Calculated properties

rock-salt TiC (Fm-3m) by DFT-PBEsol => V/N 10 Å³ per atom [expt.: volume 10.13 Å³/atom (diffraction)]
C15 YPt<sub>2</sub> by DFT (r2SCAN) => V/N 19 Å³ per atom [expt.: volume 18.34 Å³/atom (diffraction)]